DFT results

| formula | symmetry | theory | remark | volume [Å³/atom] | measured |
|---|---|---|---|---|---|
| La2Bi2O4TeSe | Pm | PBEsol | - | 21.6 | - |
| MnCu4Te3Se | Cm | PET-OMat-S (machine-learned potential) | - | 22.7 | - |
| Al4CuAg2 | Imm2 | PBEsol | - | 15.4 | - |
| Mo2TaBC | Pmc2_1 | PET-MAD-S 1.6 (machine-learned potential) | - | 11.5 | - |
| SrTe3 | P-42_1m | PBEsol | - | 31.2 | - |
| ZnMg2O3 | Cmc2_1 | HSE06 | - | 11.9 | - |
| PtS | Fm-3m | r2SCAN | - | 15.8 | PtS (P42/mmc): volume 18.36 Å³/atom (diffraction) |
| Cd12Gd3La | P-6m2 | r2SCAN | - | 24.2 | - |
| Mg3ZnAl3Ge2 | P-62m | r2SCAN+rVV10 | - | 17.7 | - |
| Co2Ti3 | P4/mmm | r2SCAN | - | 14.1 | - |
| PdCo6 | R-3m | PBEsol | - | 11.1 | - |
| Sr3Ga2O6 | I4/mmm | SevenNet-l3i5 (machine-learned potential) | - | 14.1 | - |
| In4Na4As3P | P1 | PBEsol | - | 26.1 | - |
| PbCs2Cl2Br2 | I4/mmm | r2SCAN | - | 41.4 | - |
| Sn4MnTe5 | I4 | PET-OMat-S (machine-learned potential) | not the ground state | 31.5 | - |
| Sr4IrS6 | R-3c | PBEsol | - | 23.0 | - |
| Sr4Ba4Si3Ge | P-43m | HSE06 | - | 40.3 | - |
| HfC2 | Cmmm | MACE-MPA-0 (machine-learned potential) | - | 10.8 | - |
| ZrF4 | Ccce | r2SCAN+D3(BJ)-ATM | - | 12.2 | ZrF4 (P42/m): volume 12.04 Å³/atom (293 K, diffraction) |
| NiCo5 | Pm | EAM (force field) | - | 11.1 | - |
| cubic RbCdF3 | Pm-3m | PBEsol | - | 17.3 | - |
| ilmenite-type ZnGeO3 | R-3 | r2SCAN | - | 9.9 | - |
| Sn2FeBa3O9 | P-3m1 | PBEsol | - | 13.4 | - |
| Mg3ZnO4 | Pm | SevenNet-0 (machine-learned potential) | - | 12.3 | - |
| SnB2O3F2 | P31m | r2SCAN+rVV10 | - | 10.2 | - |
| ZnMg3Se3Te | Pmm2 | SevenNet-0 (machine-learned potential) | - | 27.7 | - |
| VScO4 | Cmcm | MACE-MPA-0 (machine-learned potential) | - | 13.7 | VScO4 (I41/amd): volume 11.79 Å³/atom (296 K, diffraction) |
| HfIrGe | P63mc | PBEsol | - | 16.8 | - |
| Ag2Y2Te3S | Cm | r2SCAN | - | 27.7 | - |
| Ni4Co4Si3Ge | Pm | PET-OMat-S (machine-learned potential) | - | 11.0 | - |
| Mo3Ta2S5Se5 | Cm | r2SCAN+D3(BJ) | - | 19.7 | - |
| CaBi2S4 | R-3m | SevenNet-0+D3(BJ) (machine-learned potential) | - | 24.7 | - |